Q: What does GGA-PBE give for hexagonal Er₂RuNi₃ intermetallic (space group P6₃/mmc)?
A: The length of lattice vector a is 5.037 Å and the c lattice constant is 8.566 Å.

Q: What does MACE-MPA-0 (machine-learned potential) give for monoclinic ZrTiCr₂N₄ (zirconium titanium chromium nitride) (space group P2/m)?
A: The heat of formation is -1.0 eV atom⁻¹.

Q: What does r2SCAN meta-GGA give for InAgSi2O6 (space group I-42m)?
A: The volume is 9 Å3/atom.

Q: What does GGA-PBEsol give for low-temperature Li₃AsO₄ (+1.2% uniaxial deformation along [001])?
A: The effective mass of electrons is 0.60 mₑ.

Q: What does MACE-MPA-0 (machine-learned potential) give for GeBiInTe4 (space group I-4m2) (at 8 GPa)?
A: The volume is 28 Å3/atom.

Q: What does r²SCAN+rVV10 give for CaHg2Sb2 (space group I4/mmm) (at 4 GPa)?
A: The density of states N(E) averaged over approximately E_F ± 0.2 eV is 0.433 states/eV per atom.

Task: estimate the HSE06 hybrid DFT result for tetragonal HfTiSi₂O₈ (space group I4̄m2) (at the lattice parameters of HfSnSi₂O₈).
Answer: theoretical E_g 4.0 eV

Task: estimate the GGA-PBEsol result for CdSn3Te4 (space group P-43m).
Answer: heat of formation 0.0 eV atom⁻¹

When unstrained HfN (cubic, Fm-3m) is measured, a = 4.526 Å and the density is 13.8 g/cm³ (298 K).
Task: estimate the GGA-PBEsol result for rock-salt HfN (space group Fm3̄m) (biaxially strained by +2.4% in the (111) plane).
Answer: length of lattice vector a 4.548 Å, crystallographic density D_x 13.61 g/cc, average nearest-neighbor distance ⟨d_NN⟩ 2.274 Å, shortest bond length from N to its first coordination sphere 2.274 Å, distance from N to its farthest first-shell neighbor 2.274 Å and lattice strain perpendicular to the (111) planes -2.158 %

Task: estimate the GGA-PBE result for monoclinic Si₃N₂P₂ (space group Pm) (at the lattice parameters of Ge₃N₂P₂).
Answer: theoretical E_g 0.0 eV

Task: estimate the MACE-MPA-0 (machine-learned potential) result for hexagonal Hf₃Si₃N₈ (space group P6̄).
Answer: elastic modulus C44 23.80 GPa and Poisson's ratio (Voigt–Reuss–Hill average) 0.436

Task: estimate the GGA-PBE result for hexagonal HfWN₂ (hafnium tungsten nitride) (space group P6̄) (biaxially strained by +1.6% in the (0001) plane).
Answer: volume 12 Å3/atom

Task: estimate the GGA-PBE result for trigonal B₆As₅N (space group P31m).
Answer: volume 12 Å3/atom

Experiment gives GaP (F-43m) a volume of 20.24 Å³/atom (diffraction).
Q: What does PET-MAD-S 1.6 (machine-learned potential) give for zinc-blende GaP?
A: The volume is 20 Å3/atom.

Q: What does r2SCAN meta-GGA give for orthorhombic Ti₃MoCN₃ (space group Amm2) (remark: doubtful: it includes the strain energy of another functional's geometry)?
A: The heat of formation is -1.4 eV atom⁻¹.

Q: What does GFN1-xTB (tight binding) give for rhombohedral GeSi₄ (space group R3̄m) (+1.8% [112̄0]/[11̄00] shear strain)?
A: The theoretical smallest valence-to-conduction band gap at the same k-point is 0.999 eV.

Q: What does GGA-PBEsol give for orthorhombic HfZrTi₂N₄ (hafnium zirconium titanium nitride) (space group Pmmm)?
A: The heat of formation is -1.9 eV atom⁻¹.

Task: estimate the r²SCAN+D3(BJ) result for HfZrTi2Se8 (space group P3m1).
Answer: volume 24 Å3/atom

Q: What does mBJ give for HfMoTiO6 (space group P3m1)?
A: The maximum site-projected spin moment is 1.811 μ_B.

Task: estimate the revPBE result for L10 PdFe (space group P4/mmm) (treated as non-magnetic).
Answer: density of states N(E) averaged over approximately E_F ± 0.4 eV 2.165 states/eV per atom

Q: What does DFT-LDA give for trigonal ZnSiN₂ (space group P3m1) (at p = 5 GPa)?
A: The theoretical E_g is 1.2 eV.

Task: estimate the r2SCAN meta-GGA result for tetragonal RuCuAl₄ intermetallic (space group P4/mmm) (biaxially strained by -1% in the (001) plane).
Answer: volume 16 Å3/atom

Q: What does SevenNet-0 (machine-learned potential) give for trigonal CoNi₂Si₆ (cobalt nickel silicide) (space group P3̄m1) (-2.4% uniaxial deformation along [0001])?
A: The strain energy per atom is 2.470 meV/atom and the uniaxial stress (tension positive) is -2.495 GPa.

Q: What does rev-vdW-DF2 give for Ta4GeAlC2 (space group P-6m2) (on the lattice of Zr4GeAlC2)?
A: The density of states N(E) averaged over approximately E_F ± 0.2 eV is 0.460 states/eV per atom.